Calculated properties

cubic Be3HgTe4 [P-43m], -3% isotropic strain within the (110) plane
functional: r²SCAN
remark: doubtful
εs: 11

orthorhombic Ca3MgO4 [Cmmm], +0.8% axial strain in the [001] direction
functional: r²SCAN
εs: 18
experiment: Ca3MgO4 (alloy, Fm-3m): static permittivity 10 (film, 15 nm, capacitance-voltage)